Simulation summary

With PET-OMat-S (machine-learned potential), we obtain for Mn3CrAl2B4 (space group Cm) a heat of formation of -0.5 eV/atom.
Calculations on Co2FeAl (space group Fm-3m) with LDA yield a cell volume per atom of 11 Å³ per atom.
Calculations on W2CoPt (space group Pmm2) with GGA-PBEsol yield a Hill-averaged Poisson ratio of 0.282, a longitudinal sound velocity v_l (polycrystalline) of 5.352 km/s, a S-wave velocity of the polycrystalline material of 2.947 km/s and a Debye temperature from elastic wave velocities of 405.8 K.
With HSE06, we obtain for NbCuSe2 (space group P63mc) (remark: doubtful) a calculated energy band gap of 0.3 eV.
Calculations on beta-elemental tin (space group I41/amd) (uniaxial strain ∥ [100]: +1%) with r²SCAN yield a c of 3.199 Å, a calculated density of 7.129 g/cm3, an average nearest-neighbor distance ⟨d_NN⟩ of 3.048 Å, a minimum first-shell distance around Sn of 3.048 Å, a longest Sn–X distance (X = first-shell neighbor) of 3.199 Å and a mean strain normal to the load axis of -0.351 %. When unstrained Sn (I41/amd) is measured, the density is 7.2984 g/cm³ (293 K). When unstrained Sn (beta, tetragonal, I41/amd) is measured, a = 5.831, c = 3.182 Å.
Calculations on GaAl3AsP3 (space group P3m1) with MACE-MPA-0 (machine-learned potential) yield a minimum optical phonon frequency ω_min at the Γ point (imaginary modes negative) of 68.28 cm-1.
With GGA-PBEsol, we obtain for CsInO2 (space group R3m) an elastic stiffness coefficient c13 of 36.66 GPa, an elastic stiffness coefficient c33 of 177.5 GPa, an elastic stiffness coefficient c44 of 17.17 GPa, a Hill-averaged Poisson ratio of 0.325, a longitudinal sound velocity v_l (polycrystalline) of 4.481 km/s and a S-wave velocity of the polycrystalline material of 2.284 km/s.
Calculations on Ti5Mo4Al (space group P4/mmm) with r²SCAN yield a cell volume per atom of 16 Å³ per atom.
With GGA-PBEsol, we obtain for LaRh2Si2N (space group I4/mmm) a minimum optical phonon frequency ω_min at the Γ point (imaginary modes negative) of 107.1 cm-1, a ρ_ab (phonon-limited, 300 K) of 29.26 uOhm cm, a 300 K lattice-scattering resistivity along c of 25.82 uOhm cm, a total EPC strength λ of 0.513 and an average distance an electron travels between collisions at 300 K of 6.568 nm.
Calculations on Cs3AuSeS (space group R3c) with GGA-PBEsol yield a cell volume per atom of 41 Å³ per atom.
Calculations on MgAg2SnSe4 (space group I-42m) with r2SCAN+rVV10 yield a calculated energy band gap of 0.5 eV.
Calculations on NbZrW (space group Imma) (in the NbVW lattice) with r²SCAN yield a total EPC strength λ of 0.492 and an average distance an electron travels between collisions at 300 K of 4.199 nm.
Calculations on Li3Au3H4F2 (space group Cm) with r2SCAN50 yield a calculated energy band gap of 4.4 eV.
With HISS, we obtain for ScSbO4 (space group I41/a) (remark: without LO-TO splitting) a highest optical phonon frequency at Γ of 806 cm-1.
With r²SCAN, we obtain for IrNiPb4 (space group P4/mmm) (remark: without LO-TO splitting) a highest optical phonon frequency at Γ of 125 cm-1.
With r²SCAN, we obtain for Zn3Hg3Se2S4 (space group Cm) a hole effective mass (harmonic mean over directions) of 0.241 mₑ.
Calculations on ZnCd3S4 (space group Pm-3m) with r²SCAN (remark: doubtful) yield a DOS within ~0.4 eV of E_F of 0.200 states/eV per atom.
Calculations on magnesium aluminium oxide spinel (uniaxial strain ∥ [110]: +1%) with GGA-PBEsol (remark: without LO-TO splitting) yield a highest optical phonon frequency at Γ of 738 cm-1. When unstrained MgAl2O4 (cubic spinel, Fd-3m) is measured, the highest zone-centre phonon is 768 cm⁻¹ (single crystal, confocal Raman).
With r2SCAN-L, we obtain for Sc2AsN (space group P4/mmm) a DOS within ~0.4 eV of E_F of 0.085 states/eV per atom.
Calculations on Ag2HgSnSTe3 (space group Cm) (at 6 GPa) with GGA-PBEsol yield a longest S–X distance (X = first-shell neighbor) of 2.783 Å and a relative volume change of -14.07 %.
With LDA, we obtain for Sr2AlTaO6 (strontium aluminum tantalate) (space group P4/mmm) (remark: doubtful: it includes the strain energy of another functional's geometry) a heat of formation of -3.7 eV/atom.
With vdW-DF-cx, we obtain for Ti2CuAg3 (space group P-6m2) (biaxially strained by +1.5% in the (11-20) plane) a DOS within ~0.2 eV of E_F of 0.771 states/eV per atom, an E(ε) − E(0) of 5.489 meV atom⁻¹ and an average in-plane stress (tensile positive) of 3.308 GPa.
With PBEsol on HSE06 bands with spin–orbit coupling, we obtain for CsAlSi (space group P63/mmc) a one-third of the trace of the electron mobility tensor at 300 K of 383.4 cm2/V·s, a μ_e in the basal plane at 300 K of 480.4 cm2/V·s, a 300 K electron mobility along the crystallographic c-axis of 189.5 cm2/V·s, a μ_h (300 K, directional average) of 92.94 cm2/V·s, a basal-plane hole mobility at 300 K of 110.4 cm2/V·s and a mobility of holes in the c direction at 300 K of 57.93 cm2/V·s.
Calculations on LiO8 (space group Cm) (at 6 GPa) with r2SCAN+D3(BJ) yield a DOS within ~0.2 eV of E_F of 0.239 states/eV per atom.
With r2SCAN+D3(BJ)-ATM, we obtain for NaBiSn2O6 (space group R3) a static dielectric constant κ of 19.
Calculations on RbAuS (space group Cmcm) (in the KAuS lattice) with GGA-PBEsol yield a minimum optical phonon frequency ω_min at the Γ point (imaginary modes negative) of 41.18 cm-1.
Calculations on L21 TaNi2Al (biaxially strained by +0.5% in the (001) plane) with r2SCAN+rVV10 yield a cell volume per atom of 13 Å³ per atom.
Calculations on Ir2Ni (space group Immm) with HISS+SOC yield a calculated energy band gap of 0.0 eV.
With WC, we obtain for Na2MgC2O6 (space group R-3m) (remark: doubtful: it includes the strain energy of another functional's geometry) a heat of formation of -1.9 eV/atom.
Calculations on ZnSc2GeN4 (space group I-4) with PET-MAD-S 1.6 (machine-learned potential) yield an elastic stiffness coefficient c44 of 93.32 GPa, a Hill-averaged Poisson ratio of 0.330, a longitudinal sound velocity v_l (polycrystalline) of 7.156 km/s, a S-wave velocity of the polycrystalline material of 3.607 km/s and a Debye temperature from elastic wave velocities of 514.6 K.
Calculations on PbHg2MgTe4 (space group I-4) with r²SCAN yield a relative permittivity ε_r (electronic contribution, averaged over directions) of 8.895 and a directionally averaged long-wavelength refractive index of 2.982.
Calculations on TiNBr (titanium nitride bromide) (space group R-3m) (uniaxial strain ∥ [11-20]: -3%) with DD-RSH-CAM yield a calculated direct band gap of 2.715 eV.